Calculated properties

rhombohedral Cs2FI in R-3m, rhombohedral, at a pressure of 4.5 GPa by PBE (remark: without LO-TO splitting) => top zone-centre optical mode 175 cm⁻¹
tetragonal NaSb in P4/mmm, tetragonal by PBEsol (remark: without LO-TO splitting) => top zone-centre optical mode 184 cm⁻¹
Ca2ZrTiO6 in P4mm by SevenNet-0 (machine-learned potential) (remark: without LO-TO splitting) => top zone-centre optical mode 783 cm⁻¹
purple plague (AuAl2), -1% [111] uniaxial strain by r²SCAN (remark: without LO-TO splitting) => top zone-centre optical mode 267 cm⁻¹
wurtzite cadmium selenide, -1% [0001] uniaxial strain by rev-vdW-DF2 (remark: without LO-TO splitting) => top zone-centre optical mode 181 cm⁻¹
AuCu3-type Sn3Y in Pm-3m, cubic by r²SCAN (remark: without LO-TO splitting) => top zone-centre optical mode 147 cm⁻¹
tetragonal N5NbTi3Zr in I4mm, tetragonal by MACE-MPA-0 (machine-learned potential) (remark: without LO-TO splitting) => top zone-centre optical mode 565 cm⁻¹
orthorhombic BaO6PbTi2 in Pmm2, orthorhombic by PBE (remark: without LO-TO splitting) => top zone-centre optical mode 706 cm⁻¹
rutile tin dioxide in P4_2/mnm, tetragonal, at a pressure of 12 GPa by PBE (remark: without LO-TO splitting) => top zone-centre optical mode 778 cm⁻¹; vs observed: SnO2 (rutile, P42/mnm) at ambient pressure: highest zone-centre phonon 779.5 cm⁻¹ (powder, 80 K, Raman spectroscopy)
trigonal InN3Sc2 in P-3m1, trigonal, +1% [0001] uniaxial strain by r²SCAN (remark: without LO-TO splitting) => top zone-centre optical mode 629 cm⁻¹
PtBi4 in P4/nbm by PET-OMat-S (machine-learned potential) (remark: without LO-TO splitting) => top zone-centre optical mode 99 cm⁻¹
TiGe3O8 in C2/m by PBE (remark: without LO-TO splitting) => top zone-centre optical mode 776 cm⁻¹
orthorhombic BiKO6Zr2 in Amm2, orthorhombic by SevenNet-l3i5+D3(BJ) (machine-learned potential) (remark: without LO-TO splitting) => top zone-centre optical mode 742 cm⁻¹
TlBPAs in R3m by LDA (remark: without LO-TO splitting) => top zone-centre optical mode 724 cm⁻¹
half-Heusler BiLuPt by SevenNet-0 (machine-learned potential) (remark: without LO-TO splitting) => top zone-centre optical mode 118 cm⁻¹
trigonal Al3AsP2 in P3m1, trigonal by SevenNet-l3i5 (machine-learned potential) (remark: without LO-TO splitting) => top zone-centre optical mode 414 cm⁻¹